r²SCAN+rVV10 predicts that La2Pt2In (space group P4/mbm) has a formation energy of -1.14 eV atom⁻¹.

r2SCAN gives B33 ZrNi a formation energy of -0.46 eV atom⁻¹. In the lab, it shows a formation enthalpy of -97.1 kJ/mol (powder, calorimetry).

r²SCAN+U gives YBi11W4Te4O42 (space group P1) (remark: the crystal is unstable) an O2 release energy of 0.80 eV per molecule.

r2SCAN predicts that Tl2MoO4 (space group Fd-3m) has a net magnetic moment μ of 0.00 μ_B/atom.

r2SCAN predicts that Hf5As4 (space group I4/m) has a ρ of 9.82 g/cm3, a signed distance to the hull of all other phases (positive above) of 188 meV/atom, a cohesive energy E_c of 5.70 eV atom⁻¹ and a density of states at the Fermi energy of 0.46 per eV per atom.

r2SCAN predicts that PdPtAg (space group P-3m1) has a mean atomic volume of 15.7 Å^3/atom.

HSE06 gives ThFe2SiC (space group Cmcm) a computed band gap of 0.00 eV.

r2SCAN gives Al38VN39 (space group Cm) (remark: the magnetic order is undecided) a net magnetic moment μ of 0.03 μ_B/atom.

a hybrid's calculation of manganese's light (HSE06 ΔSCF on r²SCAN+U's structure, scaled to measurement) gives perovskite CaHfO3 an emission energy E_em of Mn²⁺ of 1.98 eV.

r²SCAN+rVV10 gives the (0001) facet of GaGeSe (space group R-3m) a surface energy of 0.13 J m⁻².

r²SCAN+rVV10 predicts that CsHgBr3 (space group Pm-3m) has a net magnetic moment μ of 0.00 μ_B/atom.

r²SCAN+U gives USbO5 (space group C2/c) a mean atomic volume of 14.0 Å^3/atom.

r²SCAN+rVV10 gives BaLuAgTe3 (space group Cmcm) a formation energy of -1.42 eV atom⁻¹.

r2SCAN predicts that Ba4Sc2Hf2O11 (space group C2) has a shear modulus of elasticity of 72 GPa and an elastic modulus (E) of 182 GPa.

r2SCAN predicts that CoRhGa2 (space group P4/mmm) has a ρ of 9.91 g/cm3, a signed distance to the hull of all other phases (positive above) of 3 meV/atom, a cohesive energy E_c of 4.42 eV atom⁻¹ and a density of states at the Fermi energy of 0.24 per eV per atom.

r2SCAN predicts that TlMgF3 (space group R-3m) has a mean atomic volume of 14.4 Å^3/atom.